Calculated properties

Compound & Space group & System & measured & Theory & Remark & Result \\
\hline
rhombohedral TaWC2 & R-3m, rhombohedral & - & - & LDA & - & formation energy -0.3 eV per atom \\
orthorhombic K5LiS6 & Amm2, orthorhombic & - & - & PBE & - & hole mass (harmonic mean over directions) 2.223 m_e \\
ZnSiN2 & R3m & +1% biaxial strain in the (0001) plane & - & MACE-MPA-0 (machine-learned potential) & - & energy relative to the unstrained cell 2.447 meV/atom; mean in-plane stress, positive in tension 3.555 GPa \\
triclinic Li2BiAsF12 & P-1, triclinic & - & - & HSE06@PBE & - & theoretical band gap 4.9 eV \\
AgAuCuSn & P3m1 & -3% biaxial strain in the (0001) plane, other dimensions held & - & r²SCAN & - & mean distance to the nearest neighbour 2.561 Å; shortest distance from Ag to its first shell of neighbours 2.590 Å; longest distance from Ag to its first shell of neighbours 2.785 Å \\
goethite (HFeO2) & Pnma, orthorhombic & biaxially strained by +1% in the (010) plane & unstrained HFeO2 (Pnma): volume = 8.63 Å³/atom (273 K, diffraction) & PBE & - & volume 9 Å³ per atom \\
trigonal ordered Sc0.5Ga0.5N & P3m1, trigonal & [11-20], [0001] shear strain component = +5.4% & - & PBE & - & electron effective mass 0.27 electron masses \\
hexagonal Y5Si3 & P63/mcm, hexagonal & - & - & PBEsol & - & volume 24 Å³ per atom \\
cubic AgI (silver monoiodide) & Fm-3m, cubic & - & AgI (P63mc): band gap = 2.8 eV & PW91 & - & theoretical band gap 0.7 eV \\
rhombohedral TaMo & R-3m, rhombohedral & biaxially strained by +4.5% in the (0001) plane & - & r²SCAN & - & lattice constant a 9.577 Å; lattice constant c 5.328 Å; density 13.04 g/cm³; mean distance to the nearest neighbour 2.664 Å; shortest distance from Ta to its first shell of neighbours 2.664 Å; longest distance from Ta to its first shell of neighbours 2.904 Å \\
cubic Ca2TiSnO6 & Fm-3m, cubic & lattice fixed to that of Sr2TiSnO6 & - & PBEsol & - & mean distance to the nearest neighbour 2.123 Å; mean distance from the Ca site to its 12 nearest neighbours 2.812 Å \\
ordered W0.5Mo0.5S2 & - & sheet & - & HSE06 & - & ionization energy 6.3 eV \\
1T-hafnium(IV) selenide & P-3m1, trigonal & - & - & LDA & - & shear modulus (Hill average) 33.40 GPa; Young's modulus (Hill average) 81.04 GPa; elastic constant C11 132.0 GPa; elastic constant C12 28.46 GPa; elastic constant C13 15.75 GPa; elastic constant C33 66.47 GPa \\
monoclinic WSSe & Cm, monoclinic & biaxially strained by +1.6% in the (100) plane & - & PBE+D3(BJ) & - & longest distance from W to its first shell of neighbours 2.550 Å; strain normal to the (100) plane -0.571 % \\
orthorhombic BaCl2 (barium dichloride) & Pnma, orthorhombic & (001)-plane biaxial strain: -3.6%, cell clamped out of plane & - & HSE06@PBE & - & theoretical smallest direct gap 6.045 eV \\
orthorhombic Ba2BiTaO6 & Pmm2, orthorhombic & - & - & PBEsol & - & lattice constant a 4.050 Å; lattice constant b 7.961 Å; lattice constant c 5.385 Å; density 7.274 g/cm³; mean distance to the nearest neighbour 2.124 Å \\
tetragonal CsKWF6 & I-4m2, tetragonal & - & - & LDA & doubtful & density of states within about 0.4 eV of the Fermi level 0.844 states/eV per atom \\
trigonal Sn2GeSe3 & P-3m1, trigonal & biaxially strained by +3% in the (10-10) plane & - & PET-OMAD-S (machine-learned potential) & - & energy relative to the unstrained cell 9.865 meV/atom; mean in-plane stress, positive in tension 2.136 GPa \\
hexagonal WHfS2Te2 & P-6m2, hexagonal & biaxially strained by -3% in the (0001) plane & - & vdW-DF-C09 & - & density of states within about 0.2 eV of the Fermi level 0.516 states/eV per atom \\
hexagonal FeBN2 & P-6m2, hexagonal & - & - & rev-vdW-DF2 & doubtful & lattice constant c 6.191 Å \\
CaCO3 & Ama2 & at 2.5 GPa & - & HSE06@PBE & - & theoretical smallest direct gap 7.110 eV \\
hexagonal Hf2Ti2AlN3 & P63/mmc, hexagonal & biaxially strained by +2% in the (0001) plane & - & PET-MAD-S 1.6 (machine-learned potential) & - & volume 13 Å³ per atom \\
In4GaP3As2 & R3m & - & - & PBE & - & volume 27 Å³ per atom \\
tetragonal Hf4CN2 & I-4m2, tetragonal & [110] axis strained uniaxially by -2.25% & - & WC & - & density of states within about 0.2 eV of the Fermi level 0.545 states/eV per atom \\
trigonal TaWMo2Se8 & P3m1, trigonal & biaxially strained by +1% in the (0001) plane & - & PBE+D3(BJ) & - & strain normal to the (0001) plane -0.350 % \\
hexagonal ordered Mg0.75Zn0.25Se & P-6m2, hexagonal & - & - & SCAN & doubtful: it includes the strain energy of another functional's geometry & formation energy -1.2 eV per atom \\
monoclinic PbSnS2 & Cm, monoclinic & biaxially strained by -1.5% in the (010) plane & - & PBEsol & - & longest distance from Sn to its first shell of neighbours 2.891 Å; strain normal to the (010) plane 1.162 % \\
tetragonal Hf2ZrTiO8 & I-42m, tetragonal & - & - & r²SCAN & - & lattice constant a 5.010 Å; lattice constant c 10.41 Å; density 7.931 g/cm³; mean distance to the nearest neighbour 1.972 Å \\
orthorhombic TiV2NbO8 & Pmmm, orthorhombic & at 10 GPa & - & PBEsol & - & lattice constant a 2.897 Å; lattice constant b 6.420 Å; lattice constant c 6.470 Å; density 5.115 g/cm³; mean distance to the nearest neighbour 1.928 Å; shortest distance from V to its first shell of neighbours 1.924 Å \\
tetragonal BTiN2Cl & I-4m2, tetragonal & - & - & PET-MAD-S 1.6 (machine-learned potential) & - & volume 12 Å³ per atom \\
monoclinic BaNCTeCl & P21/m, monoclinic & biaxially strained by -2.4% in the (100) plane & - & HSE06@PBE & - & theoretical band gap 3.3 eV \\
cubic K2Te (dipotassium telluride) & Fm-3m, cubic & - & - & r²SCAN & doubtful & hole mass (harmonic mean over directions) 2.662 m_e \\